{"formula": "CGe2Sn", "sg": "R3m", "case": "4 GPa", "xc": "vdW-DF-cx", "N(E) within ~0.2 eV of EF [states/eV per atom]": 0.090}
{"formula": "HfTi4VN6", "sg": "P3m1", "xc": "N12", "cell volume per atom [Å^3/atom]": 9}
{"formula": "MgLaCu2", "sg": "Fm-3m", "case": "+2.4% biaxial strain in the (111) plane", "xc": "r²SCAN", "N(E) within ~0.2 eV of EF [states/eV per atom]": 0.711, "Fermi-surface average of vF [10⁵ m/s]": 4.316, "average of the two in-plane principal stresses (tension taken as positive) [GPa]": 1.477}
{"formula": "TiAg2", "sg": "P4/nmm", "xc": "SevenNet-l3i5 (machine-learned potential)", "lowest ω_opt(Γ) (< 0 if imaginary) [cm-1]": 58.84}
{"formula": "InSSeZr", "sg": "R3m", "xc": "optB88-vdW", "N(E) within ~0.2 eV of EF [states/eV per atom]": 0.506, "Fermi-surface average of vF [10⁵ m/s]": 4.295}
{"formula": "pyrite-type MgO2", "case": "+3% [001] uniaxial strain", "xc": "AM05", "theoretical smallest valence-to-conduction band gap at the same k-point [eV]": 3.953, "experiment": "MgO2 (Pa-3): optical gap 4.41 eV (nanostructure, UV-Vis absorption)"}
{"formula": "Br4CaI2Th", "sg": "C2", "xc": "r2SCAN+D3(BJ)", "cell volume per atom [Å^3/atom]": 39}
{"formula": "AgScSe2", "sg": "P3m1", "xc": "TPSS", "theoretical band-gap energy [eV]": 1.2}
{"formula": "Pb4S3Se2Zn", "sg": "R3m", "xc": "PBEsol", "formation energy from the elements [eV atom⁻¹]": -0.5}
{"formula": "BaNbAuAs2", "sg": "I-4m2", "case": "on the lattice of BaNbNiAs2", "xc": "r²SCAN", "N(E) within ~0.2 eV of EF [states/eV per atom]": 0.832, "polarization-averaged intraband plasma energy [eV]": 2.443, "in-plane Drude plasma frequency [eV]": 2.699, "ωp ∥ c [eV]": 1.825, "bulk resistivity × MFP, directional mean [10⁻¹⁶ Ω m²]": 19.30, "ρλ perpendicular to the c-axis [10⁻¹⁶ Ω m²]": 15.80}
{"formula": "Ag2Au3Zn", "sg": "P4/mmm", "xc": "r²SCAN", "formation energy from the elements [eV atom⁻¹]": -0.1}
{"formula": "HfN3Sc2", "sg": "Immm", "xc": "PET-OMAD-S (machine-learned potential)", "lowest ω_opt(Γ) (< 0 if imaginary) [cm-1]": 188.2}